Simulation summary

Cd2Zn3S2Se3 (space group Imm2), -1.5% uniaxial strain along [010]; r²SCAN; calculated smallest valence-to-conduction band gap at the same k-point: 1.518 eV
ScKF4 (space group P4/mmm); MS-PBEl; calculated smallest valence-to-conduction band gap at the same k-point: 5.655 eV
K2CdSnS4 (space group I-42m), +1.5% biaxial strain in the (110) plane; r2SCAN+rVV10; calculated smallest valence-to-conduction band gap at the same k-point: 2.594 eV
In3Ga2Al2P7 (space group R3m); HSE; calculated smallest valence-to-conduction band gap at the same k-point: 1.944 eV
In4AlAs4Sb (space group R3m), +2.25% shear strain between [1-100] and [11-20]; HISS; calculated smallest valence-to-conduction band gap at the same k-point: 0.850 eV; ΔE vs. the undeformed cell: 1.666 meV atom⁻¹; τ_shear: 0.846 GPa
Al3SbAs2 (space group I-4m2); GW (G₀W₀@HSE06); calculated smallest valence-to-conduction band gap at the same k-point: 2.253 eV
GaAl3N4 (space group R3m), -2% biaxial strain in the (0001) plane; evGW@r2SCAN; calculated smallest valence-to-conduction band gap at the same k-point: 5.339 eV; vs experiment: Al0.75Ga0.25N (alloy, wurtzite, P63mc): band gap 5.25 eV (film, 300 K, deep-UV photoluminescence)
InAl2P3 (space group I-4m2), +1% uniaxial strain along [001]; DSH; calculated smallest valence-to-conduction band gap at the same k-point: 2.693 eV